DFT results

Within PBE, Ca₄GdO(BO₃)₃ [Cm] is found to have a cell volume per atom of 12.8 Å³/atom. Measurements on it find a volume of 12.49 Å³/atom (diffraction).